Simulation summary

We ran r²SCAN on Ti4N5 (titanium nitride) [C2/m] and found that its calculated density is 4.67 g cm⁻³, its decomposition energy ΔEd (compound minus competing phases) is -12 meV per atom, its cohesive energy per atom is 6.48 eV/atom and its DOS at the Fermi level is 0.21 per eV per atom.
We ran r2SCAN+rVV10 on CsBeCl3 [Pnma] and found that its average volume per atom is 27.1 Å3/atom.
When Rb3Gd2O5 [P2/m] is calculated with r²SCAN, the E_f is -2.44 eV/atom.
We ran HSE on ordered Hf2Ta0.5Nb1.5O9 [P1] and found that its calculated band gap is 3.78 eV.
We ran r²SCAN on RbBePO4 [Pna2_1] and found that its calculated density is 3.39 g cm⁻³, its decomposition energy ΔEd (compound minus competing phases) is -89 meV per atom and its cohesive energy per atom is 5.45 eV/atom.
We ran HSE on FeRuO4 (iron ruthenium oxide) [P2_1/c] and found that its highest magnetic moment on any atom is 3.95 Bohr magnetons and its magnetization is 0.00 T.
When Ba2ZrS4 (barium zirconium sulfide) [I4/mmm] is calculated with diffusion Monte Carlo on cohesion (with LDA's fixed nodes), the cohesive energy E_coh from diffusion quantum Monte Carlo is 5.28 eV/atom.
When intermetallic KCdBi [P4/nmm] is calculated with GGA-PBE, the E_f is -0.34 eV/atom.
We ran r²SCAN on Ca6PbSn2 [P-3m1] and found that its calculated band gap is 0.86 eV.
We ran HSE on Ba2CoSbO6 [P4mm] and found that its magnetization M is 0.00 μ_B/atom.
We ran HSE on NaAlTe2 (sodium aluminum telluride) [I-42d] and found that its E_f is -0.83 eV/atom.
When intermetallic YbPt2 [P6/mmm] is calculated with r²SCAN, the highest magnetic moment on any atom is 0.30 Bohr magnetons, the magnetization is 0.05 T, the magnitude of the spin polarisation P at the Fermi energy is 84 % and the E(lowest non-FM order) − E(FM) is 0.0 meV per magnetic atom.
We ran r²SCAN on BaAc2Cu2O6 (barium actinium copper oxide) [I4/mmm] and found that its calculated density is 8.36 g cm⁻³ and its cohesive energy per atom is 5.56 eV/atom.
When K3Mn2P2F [P4/nmm] is calculated with r²SCAN, the highest magnetic moment on any atom is 3.98 Bohr magnetons, the magnetization is 0.00 T and the E(lowest non-FM order) − E(FM) is -405 meV per magnetic atom.
When Cu2FeGeS4 [P-4m2] is calculated with r²SCAN, the highest magnetic moment on any atom is 3.39 Bohr magnetons, the magnetization is 0.00 T, the magnitude of the spin polarisation P at the Fermi energy is 0.0 % and the E(lowest non-FM order) − E(FM) is -270 meV per magnetic atom. Experimentally, Cu2FeGeS4 (I-42m) has an ordered moment of 3.5 μB (for Fe, 4.2 K, powder neutron diffraction).
We ran HSE on CdGe2O5 [P-1] and found that its average volume per atom is 11.3 Å3/atom.